Calculated properties

[HSE06+D3(BJ)] C4H5N3S (P-1): atomic volume = 11 A^3/atom [experiment: volume = 10.78 Å³/atom (113 K, diffraction)]
[DFT (PBEsol)] Ba4YSbO8 (Cmmm): atomic volume = 17 A^3/atom
[PBEsol+D3] Zn2Si2P3Sb (C2), lattice fixed to that of Zn2Si2P3As: calculated minimum vertical band gap = 0.712 eV
[TM] Zr3S2Se2Te2 (P3m1) (remark: doubtful: it includes the strain energy of another functional's geometry): formation energy = -1.3 eV/atom
[r2SCAN meta-GGA] CsRbPtH4 (I-4m2), +2% [100] uniaxial strain, lateral dimensions fixed: E(ε) − E(0) = 0.491 meV per atom, longitudinal stress in uniaxial tension (+) or compression (−) = 0.345 GPa
[HSE06 hybrid DFT] ScIn2Al2N5 (R3m), lattice fixed to that of ScIn2Ga2N5: calculated minimum vertical band gap = 1.813 eV
[MACE-MPA-0 (machine-learned potential)] GdCoGa2 (Cmmm): min. optical phonon freq. at Γ (imag. as negative) = 52.60 cm⁻¹
[mBEEF] ordered W0.5Mo0.5Se2 (Pm) (remark: doubtful: it includes the strain energy of another functional's geometry): formation energy = -0.5 eV/atom